Computed values

According to DFT (PBEsol), SnGe₂S₂O₄ (P1) has a theoretical electronic band gap of 1.63 eV. At the HSE06@PBE level, a two-dimensional crystal of WSeTe (P6₃mc) (2 layers) shows a theoretical min. direct gap of 1.266 eV. At the hybrid DFT (HSE06) level, the neutral point defect Sn_Se (site 2 of 3) in HfSnSSe₃ (P3m1) (24-atom cell) (remark: doubtful: the moment doesn't fit the electron count, so bands are partly filled on this k-mesh) shows a theoretical widest band gap in the vicinity of the Fermi level of 0.286 eV, a theoretical E_LUMO − E_HOMO of 0.000 eV, a net spin magnetisation per cell of 0.997 μB and a maximum local spin moment of 0.119 μB. At the DFT (PBEsol) level, a (112̄0)-oriented surface of yttrium scandium aluminum nitride YScAl₂N₄ (R3̄m) (4.7 Å film) shows a theoretical min. direct gap of 0.419 eV. According to DFT (PBEsol), a (001)-oriented surface of theta-Al₂O₃ (5.5 Å film) has an ionisation energy of 6.63 eV. According to DFT (PBE), the nickel silicide NiSi₂ (Fm3̄m) has a volume per atom of 13.5 Å^3/atom. Experimentally, NiSi2 (Fm-3m) has a volume of 13.17 Å³/atom (diffraction). At the DFT (PBE) level, the calcium magnesium oxide CaMgO₂ (P4/mmm) shows a theoretical electronic band gap of 3.16 eV. At the PBE+D3(BJ) level, a neutral Bi-on-Se antisite (6-fold site) in laitakarite (Bi4Se3) (R-3m) (28-atom cell) shows a mean outward relaxation of the nearest neighbours around the defect of 0.060 Å and a largest atomic shift in the host crystal of 0.169 Å. At the DFT (r2SCAN) level, the neutral point defect V_Pt in sodium platinum carbide Na₂PtC₂ (P3̄m1) (30-atom cell) shows a mean outward relaxation of the nearest neighbours around the defect of -0.001 Å and a largest atomic shift in the host crystal of 0.121 Å. At the DFT (PBEsol) level, Si₇C (P4̄3m) shows a B0 of 110 GPa. At the LAK level, a neutral Ge-on-Si antisite (site 1 of 4) in SnSi4C3Ge2 (P3m1) (30-atom cell) shows a N(E) within ~0.4 eV of EF of 0.137 states/eV per atom. According to SevenNet-0 (machine-learned potential), the (110) surface of TaRuNiAl (P4mm) (4.3 Å film) has a surface energy σ of 1.66 J/m². According to DFT (r2SCAN), the neutral point defect V_Ge in W₃Ge₂Si₄ (I4/mmm) (36-atom cell) has a N(E) within ~0.4 eV of EF of 0.269 states/eV per atom. At the rev-vdW-DF2 level, ordered Si₂.₅Ge₀.₅C₂ (Cm) shows a N(E) within ~0.4 eV of EF of 0.093 states/eV per atom. At the DFT (PBEsol) level, B1 LaSb shows a volume per atom of 33.6 Å^3/atom. Experimentally, it has a volume of 34.35 Å³/atom (diffraction). According to DFT (PBE), a (112̄0)-oriented surface of intermetallic CoAuAl₃ (P3m1) (4.1 Å film) (remark: doubtful: it includes the strain energy of another functional's geometry) has a surface energy σ of 1.51 J/m². According to RPBE, the (110) surface of fcc La (Fm-3m) (10.9 Å film) (remark: doubtful: it includes the strain energy of another functional's geometry) has a surface energy σ of 0.63 J/m². According to DFT (PBEsol), the yttrium scandium indium nitride Y₂Sc₂In₃N₇ (Imm2) has an enthalpy of formation of -1.00 eV atom⁻¹. According to hybrid DFT (HSE06), the neutral point defect V_Se (site 1 of 3) in ZnCr₂O₂Se₂ (Cm) (28-atom cell) has a theoretical widest band gap in the vicinity of the Fermi level of 1.282 eV, a theoretical E_LUMO − E_HOMO of 1.282 eV, a net spin magnetisation per cell of 26 μB and a maximum local spin moment of 3.058 μB. According to PET-MAD-S 1.6 (machine-learned potential), a (101̄0)-oriented surface of hafnium nitride HfN (P6₃/mmc) (10.8 Å film) has a surface energy σ of 2.46 J/m². According to GFN1-xTB (tight binding), the point defect B_C in Si₅C (Imm2) (11.1% B) has a N(E) within ~0.4 eV of EF of 0.102 states/eV per atom. At the SevenNet-l3i5 (machine-learned potential) level, a (110)-oriented surface of intermetallic MnCoAl₂ (P4/mmm) (7.9 Å film) shows a surface energy σ of 1.68 J/m². According to PET-OMat-S+D3(BJ) (machine-learned potential), Ga substituting for Sn in Cu2ZnSnS4 (I-42m) (1 in 4) has a substitution energy of -0.75 eV. According to PET-OMat-S (machine-learned potential), intermetallic Nb₅V₂ (C2/m) has a volume per atom of 17.0 Å^3/atom.